Measurements on WSSe (alloy, P63/mmc) find an optical gap of 1.77 eV (1 layer, micro-photoluminescence peak). Within rVV10, an isolated sheet of WSSe [Pmma] (2-layer stack) is found to have a computed smallest direct gap of 1.447 eV.
Within HISS, the (010) Ca5As4P4 surface [C2/m] (18.1 Å thick) is found to have a computed smallest direct gap of 2.184 eV.